Simulation summary

Compound  Symmetry  Functional  Result  expt.
K<sub>3</sub>YPu<sub>2</sub>Se<sub>6</sub> (potassium yttrium plutonium selenide)  C2/m  r²SCAN+rVV10 shifted to the HSE06 gap  long-wavelength refractive index 2.19; high-frequency relative permittivity 4.81; real part of the complex refractive index at 589 nm 2.30; long-wavelength birefringence 0.180; birefringence value (Δn) at λ = 589 nm 0.249; E<sub>onset</sub> (direct absorption, α = 1/μm) 2.73 eV  -
GdY15O24  C2  r²SCAN shifted to the HSE06 gap  long-wavelength refractive index 1.89; high-frequency relative permittivity 3.57; real part of the complex refractive index at 589 nm 1.92; long-wavelength birefringence 0.000; birefringence value (Δn) at λ = 589 nm 0.000; Abbe no. 44  -
RbErS2  R-3m  r²SCAN+rVV10 shifted to the HSE06 gap  long-wavelength refractive index 2.14; high-frequency relative permittivity 4.59; real part of the complex refractive index at 589 nm 2.23; long-wavelength birefringence 0.078; birefringence value (Δn) at λ = 589 nm 0.098; Abbe no. 17  -
AgP<sub>2</sub>O<sub>6</sub>  Cmcm  r²SCAN shifted to the HSE06 gap  long-wavelength refractive index 2.11; high-frequency relative permittivity 4.43; real part of the complex refractive index at 589 nm 2.75; long-wavelength birefringence 0.762; birefringence value (Δn) at λ = 589 nm 1.640; E<sub>onset</sub> (direct absorption, α = 1/μm) 2.46 eV  -
RbPbI<sub>3</sub> (rubidium lead iodide)  Pnma  r²SCAN+rVV10 shifted to the HSE06 gap  long-wavelength refractive index 2.21; high-frequency relative permittivity 4.90; real part of the complex refractive index at 589 nm 2.36; long-wavelength birefringence 0.067; birefringence value (Δn) at λ = 589 nm 0.085; Abbe no. 11  RbPbI3 (Pnma): electronic permittivity = 4.82 (film, refractive index from interference)
NZP-type BaTi<sub>4</sub>P<sub>6</sub>O<sub>24</sub>  -  r²SCAN shifted to the HSE06 gap  long-wavelength refractive index 1.82; high-frequency relative permittivity 3.32; real part of the complex refractive index at 589 nm 1.87; long-wavelength birefringence 0.022; birefringence value (Δn) at λ = 589 nm 0.022; Abbe no. 24  -
NaN<sub>4</sub>H<sub>12</sub>B  Cc  r²SCAN shifted to the HSE06 gap  long-wavelength refractive index 1.52; high-frequency relative permittivity 2.32; real part of the complex refractive index at 589 nm 1.54; long-wavelength birefringence 0.021; birefringence value (Δn) at λ = 589 nm 0.021; Abbe no. 56  -
ZnO (zinc oxide)  Pbca  r²SCAN shifted to the HSE06 gap  long-wavelength refractive index 1.91; high-frequency relative permittivity 3.65; real part of the complex refractive index at 589 nm 2.00; long-wavelength birefringence 0.028; birefringence value (Δn) at λ = 589 nm 0.054; E<sub>onset</sub> (direct absorption, α = 1/μm) 2.60 eV  ZnO (P63mc): refractive index = 2.029 (at 589 nm), electronic permittivity = 3.7 (optical frequencies); ZnO (hexagonal, P63mc): size of the birefringence = 0.016 (at 589 nm)
Fe<sub>3</sub>O<sub>16</sub>P<sub>2</sub>  P-1  r²SCAN+U+rVV10 shifted to the HSE06 gap  long-wavelength refractive index 1.69; high-frequency relative permittivity 2.87; real part of the complex refractive index at 589 nm 1.75; long-wavelength birefringence 0.182; birefringence value (Δn) at λ = 589 nm 0.226; E<sub>onset</sub> (direct absorption, α = 1/μm) 2.81 eV  -
cesium hexabromouranate(IV)  Fm3̄m, #225  r²SCAN+U shifted to the HSE06 gap  long-wavelength refractive index 1.77; high-frequency relative permittivity 3.14; real part of the complex refractive index at 589 nm 1.81; Abbe no. 27; E<sub>onset</sub> (direct absorption, α = 1/μm) 3.14 eV; computed offset of the absorption onset above the band gap 0.13 eV  -
Sr<sub>2</sub>CaWO<sub>6</sub> (strontium calcium tungsten oxide)  I4/m  r²SCAN shifted to the HSE06 gap  long-wavelength refractive index 2.01; high-frequency relative permittivity 4.04; real part of the complex refractive index at 589 nm 2.06; long-wavelength birefringence 0.008; birefringence value (Δn) at λ = 589 nm 0.007; Abbe no. 27  -
Ba<sub>4</sub>MnPu<sub>3</sub>O<sub>12</sub> (barium manganese plutonium oxide)  Fmm2  r²SCAN shifted to the HSE06 gap  long-wavelength refractive index 2.21; high-frequency relative permittivity 4.90; real part of the complex refractive index at 589 nm 2.35; long-wavelength birefringence 0.144; birefringence value (Δn) at λ = 589 nm 0.180; E<sub>onset</sub> (direct absorption, α = 1/μm) 2.63 eV  -